Computed values

compound; symmetry; system; measured; theory; remark; result
V5Se4; I4/m; (101) surface, 12.3 Å film; -; OFR2; doubtful: the cells may differ in a second way, such as a distortion that only some of them made, so their differences needn't come from the stated change; mean density of states in a window of roughly ±0.2 eV centred on E_F 0.665 states/eV per atom
HfSnS4; C2/m; As substituting for S (next to 2 Hf and 1 Sn), 1 in 24; -; DFT (PBEsol); doubtful: it includes the strain energy of another functional's geometry; energy of substitution 2.47 eV
rhombohedral lanthanum platinum palladium boride (La2Pt6PdB); R-3m; -; -; HISS; -; mean density of states in a window of roughly ±0.4 eV centred on E_F 0.426 states/eV per atom
gadolinium titanate pyrochlore; -; hafnium substitutional on titanium (Hf_Ti), 1 of 8 replaced; -; hybrid DFT (HSE06); doubtful: it includes the strain energy of another functional's geometry; energy of substitution -0.97 eV
monoclinic sodium antimony disulfide; -; (001) facet, 14.2 Å slab; NaSbS2 (C2/c): optical gap 1.73 eV (at room temperature, by diffuse reflectance, on a powder); hybrid DFT (HSE06); -; computed bandgap 1.43 eV
D019 trinickel aluminide; -; neutral vacancy on the aluminum sublattice (V_Al), 24-atom supercell, Ni-rich conditions; -; TM; doubtful: it includes the strain energy of another functional's geometry; formation enthalpy 2.39 eV
IrPtSi; F-43m; As substituting for Si, 1 in 8; -; vdW-DF3-opt1; doubtful: it includes the strain energy of another functional's geometry; energy of substitution 1.80 eV
tetragonal intermetallic Rh2PdZn3; P4/mmm; neutral vacancy on the zinc sublattice (V_Zn) (8-fold site), 24-atom supercell; -; hybrid DFT (HSE06); -; mean density of states in a window of roughly ±0.4 eV centred on E_F 0.361 states/eV per atom
monoclinic tin selenide (Sn5Se4); P2_1/c; (010) facet, 11.4 Å slab; -; DFT (LDA); doubtful: the gap is so narrow that the bands may be crossed or inverted; computed bandgap 0.08 eV
monoclinic barium tungstate (BaWO4); P2_1/m; (001) facet, 7.3 Å slab; -; SOGGA; -; computed bandgap 2.62 eV
monoclinic intermetallic Mo2Co3Rh3; Pm; -; -; DFT (r2SCAN); -; computed bandgap 0.00 eV
rhombohedral zinc indium aluminum selenide (Zn3InAlSe6); R3; neutral vacancy on the zinc sublattice (V_Zn), 33-atom supercell, elemental reference states; -; hybrid DFT (HSE06); -; formation enthalpy 2.61 eV
monoclinic hafnium ruthenium cobalt boride (HfRuCo2B); P2/m; -; -; DFT (PBEsol); -; largest local magnetic moment (spin contribution) 0.492 Bohr magnetons
cubic cesium silver rhodium fluoride (Cs2AgRhF6); Fm-3m; (110) facet, 6.2 Å slab; -; hybrid DFT (HSE06); -; γ_surf 0.33 J/m2
LiScSi2O6 clinopyroxene; C2/c; (001) facet, 7.5 Å slab; -; hybrid DFT (HSE06); -; γ_surf 1.44 J/m2
monoclinic actinium copper oxide (Ac2Cu2O5); C2/m; -; -; DFT (PBEsol); -; heat of formation -2.15 eV per atom
cubic intermetallic V12AlSn3; Fm-3; -; -; optB88-vdW; -; computed bandgap 0.00 eV
intermetallic ZrAu2; -; (100)-cut slab, film thickness ~7 Å; -; BLYP; -; mean density of states in a window of roughly ±0.2 eV centred on E_F 0.943 states/eV per atom
rhombohedral strontium iridium oxide (Sr4IrO6); R-3c; tin substitutional on iridium (Sn_Ir), 1 of 4 replaced; -; r2SCAN+rVV10; -; energy of substitution -2.71 eV
tetragonal yttrium cobalt aluminum germanide (Y2Co3AlGe4); P-4m2; neutral germanium-on-cobalt antisite defect (Ge_Co) (5-fold site), 30-atom supercell, elemental reference states; -; DFT (LDA); doubtful: it includes the strain energy of another functional's geometry; formation enthalpy 0.43 eV
Al2In3GaN2As4; Cm; -; -; PET-OMAD-S (machine-learned potential); -; heat of formation -0.07 eV per atom
YCuSi; P63/mmc; (11-20) surface, 4.1 Å film; -; DFT (PBEsol); -; γ_surf 1.68 J/m2
orthorhombic Mg2GaPN4; Pmn2_1; arsenic substitutional on nitrogen (As_N) (site 3 of 3), 1 of 16 replaced; -; hybrid DFT (HSE06); doubtful: it includes the strain energy of another functional's geometry; energy of substitution 2.71 eV
orthorhombic rhodium antimonide (RhSb); Pnma; -; -; HSEsol; -; computed bandgap 0.00 eV
cubic intermetallic ZrCu4Al; F-43m; -; -; DFT (PBEsol); -; mean density of states in a window of roughly ±0.4 eV centred on E_F 0.563 states/eV per atom
tetragonal intermetallic Zr3Fe2Au; P4/mmm; (101) facet, 11.8 Å slab; -; DFT (PBEsol); -; "⟨d_NN⟩ 2.634 Å; height difference between the highest and lowest nuclei in the film 10.16 Å; shortest interatomic distance 2.414 Å"
tetragonal palladium zinc silicide (Pd6ZnSi); I4/mmm; (100) facet, 4.0 Å slab; -; rev-vdW-DF2; doubtful: it includes the strain energy of another functional's geometry; γ_surf 1.49 J/m2
tetragonal aluminum tin telluride (Al2SnTe); I-42d; -; -; MS2; doubtful: it includes the strain energy of another functional's geometry; heat of formation -0.15 eV per atom
orthorhombic Nb10Se3O; Amm2; -; -; rVV10; -; V/N 18.9 Å3/atom
rhombohedral intermetallic Ca3LaAl8; R3m; neutral vacancy on the calcium sublattice (V_Ca) (next to 12 Al, 1 Ca and 3 La), 48-atom supercell; -; r2SCAN-L; -; mean density of states in a window of roughly ±0.4 eV centred on E_F 0.520 states/eV per atom
orthorhombic barium ruthenium oxide (BaRu2O6); Pbam; -; -; DFT (r2SCAN); -; V/N 12.8 Å3/atom
monoclinic intermetallic PdAuCuSn4; P2/m; -; -; HSE12s; doubtful: it includes the strain energy of another functional's geometry; mixing energy relative to Pd2CuSn4 and Au2CuSn4 in the R-3m structure -2.164 meV/atom